Calculated properties

tetragonal Al$_{2}$LaO$_{6}$Y (P4/mmm, tetragonal), 1.5 GPa
functional: r²SCAN
lattice constant a: 3.725 Å
lattice constant c: 7.449 Å
density: 6.068 g/cm³
mean distance to the nearest neighbour: 2.005 Å
shortest distance from Y to its first shell of neighbours: 2.596 Å
longest distance from Y to its first shell of neighbours: 2.634 Å

orthorhombic Al$_{3}$As$_{2}$InP$_{2}$ (Pmm2, orthorhombic), under uniaxial strain of -1.6% in the [100] direction
functional: r²SCAN
lattice constant a: 3.941 Å
lattice constant b: 4.019 Å
lattice constant c: 11.46 Å
density: 3.729 g/cm³
mean distance to the nearest neighbour: 2.419 Å
shortest distance from As to its first shell of neighbours: 2.442 Å

monoclinic N$_{3}$Sc$_{2}$Y (C2/c, monoclinic)
functional: r²SCAN
lattice constant a: 5.695 Å
lattice constant b: 9.874 Å
lattice constant c: 5.682 Å
density: 4.864 g/cm³
mean distance to the nearest neighbour: 2.270 Å
β of the conventional cell: 109.3 °

trigonal C$_{2}$Cs$_{2}$Pt (P$\bar{3}$m1, trigonal), under uniaxial strain of +4.5% in the [0001] direction
functional: PBEsol
lattice constant a: 5.553 Å
lattice constant c: 5.432 Å
density: 5.550 g/cm³
mean distance to the nearest neighbour: 2.239 Å
shortest distance from Cs to its first shell of neighbours: 3.271 Å
longest distance from Cs to its first shell of neighbours: 3.746 Å
experimental value: unstrained C2Cs2Pt (P-3m1): a = 5.63, c = 5.229 Å (diffraction)

AuCoMg$_4$Li$_2$ (R-3m, No. 166), +2.4% [0001] uniaxial strain
functional: PBEsol
lattice constant a: 4.497 Å
lattice constant c: 22.75 Å
density: 4.590 g/cm³
mean distance to the nearest neighbour: 2.736 Å
shortest distance from Li to its first shell of neighbours: 2.724 Å
longest distance from Li to its first shell of neighbours: 3.219 Å

rhombohedral CCrNZr (R3m, rhombohedral), ε$_{biax}$ = -1.5% in the (0001) plane
functional: PBEsol
remark: not the ground state
lattice constant a: 3.095 Å
lattice constant c: 14.74 Å
density: 6.894 g/cm³
mean distance to the nearest neighbour: 2.118 Å
shortest distance from C to its first shell of neighbours: 2.056 Å
longest distance from C to its first shell of neighbours: 2.270 Å

H2Sb2HfO6 (P-3m1), at 3 GPa
functional: PBE+D3(BJ)
lattice constant a: 5.933 Å
lattice constant c: 4.784 Å
density: 5.921 g/cm³
mean distance to the nearest neighbour: 1.825 Å
shortest distance from Hf to its first shell of neighbours: 2.046 Å
longest distance from Hf to its first shell of neighbours: 2.046 Å

RhCu3 (Cmmm), +1.5% biaxial strain in the (001) plane
functional: PBEsol
lattice constant a: 5.285 Å
lattice constant b: 7.247 Å
lattice constant c: 2.556 Å
density: 9.955 g/cm³
mean distance to the nearest neighbour: 2.556 Å
shortest distance from Rh to its first shell of neighbours: 2.556 Å

GaInS$_{2}$, isolated sheet
functional: PBE
lattice constant a: 3.749 Å
lattice constant b: 6.535 Å
mean distance to the nearest neighbour: 2.396 Å
height between the outermost atoms: 4.983 Å
longest distance from Ga to its first shell of neighbours: 2.657 Å

WMoN2 (P3m1), +1.5% biaxial strain in the (11-20) plane
functional: PBE
lattice constant a: 2.958 Å
lattice constant c: 6.451 Å
density: 10.64 g/cm³
mean distance to the nearest neighbour: 2.020 Å
shortest distance from W to its first shell of neighbours: 2.008 Å
longest distance from W to its first shell of neighbours: 2.091 Å

rhombohedral AlGa$_{3}$O$_{6}$ (R3, rhombohedral)
functional: PBE
lattice constant a: 5.001 Å
lattice constant c: 13.51 Å
density: 5.656 g/cm³
mean distance to the nearest neighbour: 1.927 Å
shortest distance from O to its first shell of neighbours: 1.897 Å
longest distance from O to its first shell of neighbours: 2.128 Å

orthorhombic CdPb$_{3}$Sn$_{2}$Te$_{6}$ (Amm2, orthorhombic), ε$_{biax}$ = -2% in the (100) plane
functional: PBE
lattice constant a: 6.472 Å
lattice constant b: 6.327 Å
lattice constant c: 18.88 Å
density: 7.461 g/cm³
mean distance to the nearest neighbour: 3.092 Å
shortest distance from Te to its first shell of neighbours: 2.998 Å